Calculated properties

formula, space group, case, method, volume [Å³/atom], observed
BaPbS2 (barium lead sulfide), No. 166, uniaxial strain ∥ [11-20]: -1%, PBEsol, 28.8, -
AgTl4 intermetallic, No. 229, under 2 GPa pressure, r²SCAN, 29.3, -
wurtzite boron phosphide, No. 186, -, r²SCAN+D4, 11.6, BP (F-43m): volume 11.68 Å³/atom (diffraction)
SrHfN2 (strontium hafnium nitride), No. 129, under 20 GPa pressure, PET-MAD-S 1.6 (machine-learned potential), 14.7, -